In experiments on F3 O4 P1 Sn3 (R3), a = 11.854, c = 4.627 Å (single crystal, 295 K, single-crystal X-ray diffraction).
Q: What does DFT-PBE give for F3 O4 P1 Sn3 (R3)?
A: The unit-cell edge length a is 12.33 Å, the length of lattice vector c is 4.725 Å, the mass density is 4.069 g/cm³, the mean NN distance is 1.862 Å, the minimum first-shell distance around F is 2.116 Å and the distance from F to its farthest first-shell neighbor is 2.323 Å.

Q: What does PBEsol0 give for In1 O3 Sc1 (R32) (-3% biaxial strain in the (0001) plane)?
A: The calculated band gap Eg is 5.30 eV.